DFT results

Calculations on Hf2TiO5 (Cmc2_1) (at 8 gigapascals) with MACE-MPA-0 (machine-learned potential) yield a volume of 12.6 Å³/atom.

Calculations on Zr6SnBi2 (P-62m) with AM05 yield a volume of 23.0 Å³/atom.

Calculations on Sn2H6Cl5SeTa (Cmc2_1) with HSE06+D3 yield a volume of 23.4 Å³/atom.

Calculations on dihafnium silicide (P-62m) with SevenNet-0 (machine-learned potential) yield a volume of 19.1 Å³/atom.

Calculations on Mn2CoSn (F-43m) (at 20 gigapascals) with PET-OMat-S (machine-learned potential) yield a volume of 12.2 Å³/atom.

With r2SCAN meta-GGA, we obtain for Hg2Zn2Se3Te (C2) a volume of 27.3 Å³/atom.

With r2SCAN+D3(BJ), we obtain for Ga6Al2Se5S3 (P3m1) (at 1 gigapascals) a volume of 22.7 Å³/atom.

With GGA-PBEsol, we obtain for CaZn (Pm-3m) a volume of 23.6 Å³/atom.

With GGA-PBEsol, we obtain for In4Ga2AlP7 (R3m) (-0.5% [1-100] uniaxial strain) a volume of 23.1 Å³/atom.

Calculations on C3H5AuFN (P2_1/m) with rVV10 yield a volume of 10.6 Å³/atom.

With HISS+SOC, we obtain for Sn4Si9C (Cm) (-0.8% [001] uniaxial strain) a volume of 21.2 Å³/atom.

Calculations on Ti3CrCN (Amm2) (moments aligned ↑↑↓) with r2SCAN meta-GGA (remark: doubtful) yield a volume of 11.9 Å³/atom.

Calculations on Ba4PtAu (C2/m) with SOGGA yield a volume of 44.2 Å³/atom.

Calculations on TiReSe4 (P2/m) with rev-vdW-DF2 yield a volume of 20.4 Å³/atom.

Calculations on chalcopyrite CdSnAs2 (I-42d) (+3% biaxial strain in the (001) plane) with AM05 yield a volume of 28.9 Å³/atom.

Calculations on Ti3Pt4Bi4 (I-42m) (biaxial ε_∥ = +2%, (100) plane) with PET-OMAD-S (machine-learned potential) yield a volume of 22.8 Å³/atom.

Calculations on SrCu2GeSe4 (P3_221) with r2SCAN meta-GGA yield a volume of 24.1 Å³/atom.

With GGA-PBEsol, we obtain for HfRhPdZn (I-4m2) a volume of 15.3 Å³/atom.

Calculations on Sn6In6P2N (C2/m) with GGA-PBEsol yield a volume of 23.9 Å³/atom.

With PET-OMat-S+D3(BJ) (machine-learned potential), we obtain for Ba2UCu2S5 (C2/m) a volume of 22.5 Å³/atom.

Calculations on MnAl (Pm-3m) with OFR2 yield a volume of 12.4 Å³/atom.

With rVV10, we obtain for carbon ditelluride (Pbcn) (biaxial ε_∥ = -1.2%, (001) plane) a volume of 33.2 Å³/atom.

Calculations on Cs2PoI6 (Fm-3m) (biaxial ε_∥ = +3%, (110) plane) with r2SCAN+D3(BJ) yield a volume of 48.2 Å³/atom. In the lab, unstrained Cs2PoI6 (Fm-3m) shows a volume of 45.52 Å³/atom (diffraction).

Calculations on C6H4ClNO2 (P1) with PET-OMat-S+D3(BJ) (machine-learned potential) yield a volume of 10.9 Å³/atom. Experimentally, C6H4ClNO2 (P1) has a volume of 11.08 Å³/atom (90 K, diffraction).